- WTiO4 (Pmn21), external pressure of 8 GPa: r2SCAN length of lattice vector a 2.829 Å, b lattice parameter 9.441 Å, cell length c 4.735 Å, density 7.764 g/cm^3, average distance from each atom to its closest neighbor 1.927 Å, shortest O–neighbor distance in the first coordination shell 1.888 Å
- Ti4Co7Ge6 (Im-3m), [111] axis strained uniaxially by -1%: PBEsol (remark: doubtful) density of states within about 0.4 eV of the Fermi energy 0.609 states/eV per atom
- rock salt CsF: PW91 calculated smallest direct gap 5.698 eV
- Pb3HfTi2O9 (P4/mmm): r2SCAN calculated smallest direct gap 1.957 eV
- W3CrO12 (Pmmm), on the lattice of W3MoO12: PBE (remark: doubtful) average distance from each atom to its closest neighbor 1.900 Å, mean Cr-site bond distance (CN = 6) 1.872 Å
- CdSnCl4, two-dimensional crystal: PBE E_vac − E_VBM 6.83 eV
- ordered HgSe0.2Te0.8 (I-4): Stillinger-Weber (force field) arithmetic mean of the Voigt and Reuss shear moduli 15.12 GPa, VRH-averaged elastic modulus E 40.69 GPa, C11 61.62 GPa, C12 33.90 GPa, C13 36.49 GPa, C33 59.10 GPa
- NiO (P42/mmc), +2% uniaxial strain along [100], other dimensions held: r2SCAN (remark: without LO-TO splitting) maximum zone-center phonon frequency (no LO-TO splitting) 693 1/cm [experimental value: unstrained NiO (R-3m): highest zone-centre phonon 398.6 cm⁻¹ (295 K, infrared reflectivity)]
- CuAu-ordered Al0.5In0.5As (P-4m2), [110] axis strained uniaxially by -0.8%: PBEsol+D3 electron band mass 0.06 m_0
- cubic TiC: PBE average volume per atom 10.2 Å^3/atom [experimental value: volume 10.13 Å³/atom (diffraction)]
- rock salt LiBr (Fm-3m), external pressure of 10 GPa: PBEsol average volume per atom 16.0 Å^3/atom [experimental value: LiBr (Fm-3m) at ambient pressure: volume 20.81 Å³/atom (diffraction)]
- PtAg3 (Pnnm): PET-OMat-S (machine-learned potential) lowest zone-centre optic mode frequency (negative when imaginary) 45.90 1/cm
- Bi2RuFeO6 (C2/m), at 4.5 GPa: r2SCAN length of lattice vector a 5.823 Å, b lattice parameter 5.393 Å, cell length c 7.837 Å, density 9.056 g/cm^3, average distance from each atom to its closest neighbor 2.017 Å, shortest Bi–neighbor distance in the first coordination shell 2.190 Å
- SnWO5 (Cm), external pressure of 10 GPa: r2SCAN (remark: doubtful) electron band mass 1.47 m_0
- TaPtSe4 (P2/m): PBE (remark: doubtful: it includes the strain energy of another functional's geometry) ΔEf -0.45 eV atom⁻¹
- HgZn7Se4S4 (Pm), -1% biaxial strain in the (001) plane: Stillinger-Weber (force field) average volume per atom 21.8 Å^3/atom
- Bi2SeTe2, two-dimensional crystal: PET-OMat-S (machine-learned potential) lowest zone-centre optic mode frequency (negative when imaginary) 34.24 1/cm
- CaMg2Sb2 (P-3m1): PBE+D3 calculated smallest direct gap 1.238 eV
- WN (P63mc), +4.5% biaxial strain in the (0001) plane: PBEsol out-of-plane strain ε⊥ for the (0001) orientation -3.476 %
- Ta2O5 (Cmmm), +2.25% biaxial strain in the (001) plane, other dimensions held: PBE average distance from each atom to its closest neighbor 1.977 Å, shortest O–neighbor distance in the first coordination shell 1.946 Å, longest O bond length in the first coordination shell 2.282 Å
- ordered ZnAl1.5In0.5Se4 (C2): PBEsol density 4.687 g/cm^3, average distance from each atom to its closest neighbor 2.428 Å, length of lattice vector a 7.820 Å, b lattice parameter 11.09 Å, cell length c 7.831 Å, lattice parameter β (conventional cell) 90.00 °
- orthorhombic PVO4 (Cmcm), [100] axis strained uniaxially by -1.2%: PBEsol0 (remark: not the ground state) max. atomic spin moment ms 1.534 μ_B [experimental value: PVO4 (Cmcm): ordered moment 0.8 μB (for V, at 2 K, by neutron diffraction, on a powder)]
- ordered HfTa1.5Nb0.5C3 (Pm), under biaxial strain of -3% in the (001) plane: MACE-MPA-0 (machine-learned potential) average volume per atom 11.1 Å^3/atom
- Bi3In2GaSe6Te3, two-dimensional crystal: HSE06 calculated smallest direct gap 1.507 eV
- LiInO2 (I41/amd), +2.4% biaxial strain in the (001) plane, other dimensions held: RPBE (remark: doubtful) direction-averaged hole mass mh (harmonic mean) 1.811 m_0
- ordered PbHf0.5Zr0.5O3 (P4/mmm): r2SCAN ΔEf -2.77 eV atom⁻¹
- β-CsCl, external pressure of 4 GPa: PBE (remark: without LO-TO splitting) maximum zone-center phonon frequency (no LO-TO splitting) 140 1/cm [experimental value: CsCl (Pm-3m): highest zone-centre phonon 101 cm⁻¹ (film, far-infrared transmission)]
- ordered Hf0.5Zr0.5O2 (Pc), [010] axis strained uniaxially by -1%: LDA energy difference ΔE with respect to the unstrained lattice 0.995 meV atom⁻¹, uniaxial tensile stress (negative in compression) -2.987 GPa
- Ni8Ge3Si (Imm2): PBEsol density of states within about 0.4 eV of the Fermi energy 0.531 states/eV per atom
- HfZrS4, sheet, +6% biaxial strain in its plane: PBE (remark: doubtful) direction-averaged hole mass mh (harmonic mean) 1.107 m_0
- ordered Sn0.75Si0.25C (P-43m), under biaxial strain of +1.6% in the (001) plane: LAK average volume per atom 15.1 Å^3/atom
- In3As2Sb (Imm2), ε = -3% along [100], all other strain components zero: MACE-MPA-0 (machine-learned potential) energy difference ΔE with respect to the unstrained lattice 7.130 meV atom⁻¹, uniaxial tensile stress (negative in compression) -2.438 GPa